Calculated properties

Q: What does rVV10 give for TlSiS3 (P-31m) (remark: without LO-TO splitting)?
A: The top optical phonon is 492 cm⁻¹.

Task: estimate the LDA result for K2CdBr2Cl2 (#12) (biaxially strained by -1.5% in the (001) plane) (remark: without LO-TO splitting).
Answer: top optical phonon 238 cm⁻¹

Task: estimate the PET-OMAD-S (machine-learned potential) result for InAl2P2As (I-4m2) (-2.4% uniaxial strain along [110]).
Answer: mean lattice thermal conductivity at 300 K 23.57 W/(m K), lattice thermal conductivity across the c axis at 300 K 27.02 W/(m K) and mean lattice thermal conductivity at 300 K with a single isotope of each element 23.62 W/(m K)

Task: estimate the HSE06 result for Ir2CuAl4 (R-3m).
Answer: bulk modulus 172 GPa

Task: estimate the PBEsol result for Li2TiO3 (#65).
Answer: energy of formation -2.7 eV per atom
When Li2TiO3 (C2/c) is measured, the formation enthalpy is -1671 kJ/mol (298.15 K, National Bureau of Standards selected value).

Q: What does MACE-MPA-0 (machine-learned potential) give for W2RhNi (Pmm2)?
A: The energy of formation is 0.0 eV per atom.

Task: estimate the HSE06 result for SrPtTeO6 (P312) (-1.5% biaxial strain in the (0001) plane).
Answer: calculated smallest direct gap 4.306 eV

Q: What does EAM (force field) give for Au (#166)?
A: The energy relative to the fcc structure is 6.36 meV/atom.

Task: estimate the HSE06 result for CuCrSe2 (#160) (P = 10 GPa).
Answer: lowest optical phonon at the zone centre (negative if imaginary) 90.34 cm⁻¹

Task: estimate the r2SCAN result for ordered Mg0.5Zn0.5Te (#115) (-2.4% strain applied along the [001] axis).
Answer: mean lattice thermal conductivity at 300 K 11.75 W/(m K), lattice thermal conductivity across the c axis at 300 K 12.16 W/(m K), lattice thermal conductivity along the c axis at 300 K 10.92 W/(m K) and mean lattice thermal conductivity at 300 K with a single isotope of each element 12.22 W/(m K)

Task: estimate the PBEsol result for HfNiC (#189) (remark: doubtful).
Answer: resistivity from phonons at 300 K (in the basal plane) 128.8 μΩ cm, resistivity from phonons at 300 K (along c) 57.23 μΩ cm, electron-phonon coupling constant λ 0.181 and electrons' mean free path at 300 K 8.039 nm

Task: estimate the HSE06 result for Ba10CaLa (#139) (biaxially strained by +1% in the (100) plane).
Answer: calculated band gap 0.0 eV

Task: estimate the HSE06+BSE result for Al4CO4 (#36) (+0.75% strain applied along the [001] axis).
Answer: refractive index at 589 nm with excitons 1.908
When unstrained Al4CO4 (orthorhombic) is measured, the refractive index is 1.985 (at 589 nm, least principal value).

Task: estimate the LDA result for ordered Mg1.5Zn0.5GeO4 (#8) (remark: doubtful: it includes the strain energy of another functional's geometry).
Answer: energy of mixing from Mg2GeO4 and Zn2GeO4 in the Cmc21 structure 1.518 meV/atom

Task: estimate the PBEsol result for La2GaTe (#123).
Answer: density of states within about 0.2 eV of the Fermi level 0.786 states/eV per atom, mean Fermi velocity 3.229 10⁵ m/s, shear modulus (Hill average) 17.32 GPa, Young's modulus (Hill average) 47.16 GPa, elastic constant C11 78.55 GPa and elastic constant C12 77.12 GPa

Task: estimate the PET-OMat-S (machine-learned potential) result for ordered CaIn1.5Ga0.5Te4 (#6).
Answer: energy of formation -0.7 eV per atom

Task: estimate the AM05 result for Ni2CuZn4 (#139).
Answer: volume 13 Å³ per atom

Task: estimate the PET-OMat-S (machine-learned potential) result for ZrPtZn (#189).
Answer: energy of formation -0.8 eV per atom

Task: estimate the HSE06 result for Sc2HfIr2 (#164) (+2.25% strain applied along the [11-20] axis).
Answer: calculated band gap 0.0 eV

Task: estimate the MS-B86bl result for SrPt2Hg3 (P6/mmm) (+3.38% shear strain between [0001] and [11-20]).
Answer: density of states within about 0.2 eV of the Fermi level 0.394 states/eV per atom, energy relative to the unstrained cell 3.081 meV/atom and shear stress 1.266 GPa

Task: estimate the HSE06 result for ordered SnS0.4Se0.2Te0.4 (#12).
Answer: energy of formation -0.3 eV per atom

Q: What does HSE06 give for PbS2 (#58)?
A: The calculated smallest direct gap is 1.636 eV.

Q: What does MACE-MPA-0 (machine-learned potential) give for LuSbO4 (P21/c)?
A: The volume is 13 Å³ per atom.

Task: estimate the r2SCAN result for PtSn2 (#140).
Answer: density of states within about 0.2 eV of the Fermi level 0.465 states/eV per atom, Drude plasma energy (mean over directions) 5.020 eV, Drude plasma energy (in the basal plane) 5.233 eV, Drude plasma energy (along c) 4.565 eV, resistivity times mean free path, ρλ (mean over directions) 13.29 10⁻¹⁶ Ω m² and resistivity times mean free path, ρλ (in the basal plane) 12.18 10⁻¹⁶ Ω m²